Formula, Symmetry, System, Theory, Remark, Result, measured
LiScSe2, P3m1, -, r2SCAN+rVV10, without LO-TO splitting, top optical phonon 391 cm-1, -
Sr3SnS4, Cmc2_1, -, DFT-HSE06, -, calculated least direct gap 1.62 eV, -
ThTiBr4Cl4, I-4, -, r2SCAN with spin-orbit coupling, -, spin splitting at the valence edge in r2SCAN 37 meV; spin splitting at the conduction edge in r2SCAN 0.000 meV; valley splitting of the valence edge in r2SCAN 37 meV, -
rhombohedral KIO3, R3m, -, r2SCAN+rVV10, -, energy of formation -1.04 eV/atom, KIO3 (P1): formation enthalpy -508.2 kJ/mol (298 K)
ThRhPd2, P4/mmm, -, DFT-r2SCAN, -, net moment 0.00 μB/atom, -
Tl2TeO3, P3, -, DFT-r2SCAN, -, "hole mass in the heaviest direction 1.37 mₑ; density-of-states mass of the holes 0.68 mₑ; holes' distance to the next band at their edge 1.31 eV; holes' least distance to the next band, among the states near their edge 1.18 eV", -
Cs2TlAsO3, R3m, "temperature: 300, carriers: holes, doping: 19", DFT-r2SCAN, -, "holes' deformation potential 0.6 eV; electronic permittivity, as AMSET was given it 3.8; static permittivity, as AMSET was given it 9.8; polar phonon's effective energy 27 meV; longitudinal modulus, as AMSET was given it 40 GPa", -
BaHgSbH, P3m1, -, DFT-PBEsol, -, "mean linear thermal expansion at 300 K in the full quasi-harmonic approximation by PBEsol 18.9 10⁻⁶/K; share of the other modes' expansion at 300 K that stiffening modes cancel, by PBEsol 0.0 %", -
K2SiP2, Ibam, -, DFT-HSE06, -, calculated least direct gap 2.55 eV, -
double perovskite Ba2LuSbO6, -, -, DFT-r2SCAN, without LO-TO splitting, top optical phonon 757 cm-1, -
rock-salt copper(I) bromide, -, -, r2SCAN+rVV10, -, density 6.34 g/cm³; energy above competing phases 174 meV/atom; cohesive energy 2.99 eV/atom, "CuBr (F-43m): cohesive energy 133 kcal/mol, or 2.88 eV per atom; CuBr (zincblende, F-43m): density 5.17 g/cm³"
PbCdGeS4, I-4, -, DFT-r2SCAN, -, electronic permittivity by r2SCAN 7.37, -
CaAgSb, P6_3mc, -, DFT-r2SCAN, -, volume 25.0 Å³/atom, CaAgSb (Pnma): volume 24.75 Å³/atom (diffraction)
Li3MgZrN3, R3m, -, DFT-r2SCAN, -, static permittivity 31.5, -
Li2BiInS4, P2/c, -, DFT-r2SCAN, -, net moment 0.00 μB/atom, -
ThRhBi, F-43m, -, r2SCAN+rVV10, -, net moment 0.00 μB/atom, -